First-principles data

We ran HSE06+D3 on a nanosheet of MgPSe$_3$ (R$\bar{3}$, no. 148) (number of layers: 2) (remark: doubtful: two programs disagree under rVV10) and found that its effective mass of electrons is 0.40 m0.
When a nanosheet of ordered ZrSe$_{1.5}$Te$_{0.5}$ (C2/m, no. 12) (1 ML) is calculated with DFT-r2SCAN, the electron affinity (EA) is 5.03 eV.
When HgZn$_3$S$_3$Te (P3m1, no. 156) is calculated with DFT-PBEsol (remark: without LO-TO splitting), the top zone-centre optical mode is 328 1/cm.
When a (001)-oriented film of Au$_6$Ag$_5$In (~12 Å thick ({110} of the parent tetragonal lattice), outermost Au replaced by Cu) is calculated with DFT-HSE06, the work function φ is 4.00 eV.
When a scandium-for-silver substitution in chalcopyrite AgInSe$_2$ (sublattice concentration 1/10) is calculated with r2SCAN+D3(BJ), the energy of substitution is -1.22 eV.
In the lab, ZrNi2Si2 (I4/mmm) shows a = 3.75, c = 9.68 Å (diffraction). When ZrNi$_2$Si$_2$ (I4/mmm, no. 139) is calculated with DFT-r2SCAN, the lattice parameter a is 3.751 Å, the c-axis lattice parameter is 9.639 Å, the density is 6.484 g/cm^3, the average nearest-neighbour interatomic distance is 2.381 Å and the minimum interatomic distance is 2.252 Å.
We ran DFT-PBEsol on Sc$_3$Cu$_3$SiGe$_2$ (P$\bar{6}$2m, no. 189) and found that its incompressibility is 120 GPa.
We ran LAK on a (0001) slab of SrAg$_2$S$_2$ (P$\bar{3}$m1, no. 164) (t$_{film}$ = 6.9 Å) and found that its electron affinity (EA) is 3.01 eV.
We ran r2SCAN+rVV10 on a vanadium-for-silicon substitution in tetragonal SiS$_2$ (I$\bar{4}$2d, no. 122) (sublattice concentration 1/8) and found that its theoretical largest E$_g$ near the Fermi energy is 0.813 eV and its theoretical gap between the highest occupied and lowest unoccupied levels is 0.813 eV.
We ran optPBE-vdW on a (110) slab of Rh$_5$Pd (P4/mmm, no. 123) (t$_{film}$ = 5.7 Å) (remark: doubtful: it includes the strain energy of another functional's geometry) and found that its surface energy σ is 2.28 J m-2.
We ran DFT-r2SCAN on a (010)-oriented film of Ag$_3$O$_4$ (about 9 Å thick, with sulfur in place of the outermost oxygen) and found that its work function φ is 5.89 eV.
When SnMoTe$_4$ (P$\bar{6}$m2, no. 187) is calculated with DFT (LDA) (remark: doubtful), the electronic density of states near the Fermi level (within about 0.4 eV) is 0.399 states/eV per atom.
We ran DFT-r2SCAN on a gallium-for-copper substitution in stannite Cu$_2$CdSiTe$_4$ (sublattice concentration 1/8) and found that its theoretical gap between the highest occupied and lowest unoccupied levels is 0.000 eV.
We ran rev-vdW-DF2 on a nanosheet of HfSn$_2$Se$_6$ (P$\bar{3}$1m, no. 162) (number of layers: 3) and found that its electron affinity (EA) is 5.98 eV.
When the (10-10) surface of Ta2NbC3 (P-3m1) (8.2 Å film) is calculated with MS1, the electronic density of states near the Fermi level (within about 0.2 eV) is 0.321 states/eV per atom.
When a (101) slab of Zr$_5$AlPb$_2$ (I4/mcm, no. 140) (t$_{film}$ = 4.9 Å) is calculated with HSEsol (remark: doubtful: it includes the strain energy of another functional's geometry), the surface energy σ is 1.69 J m-2.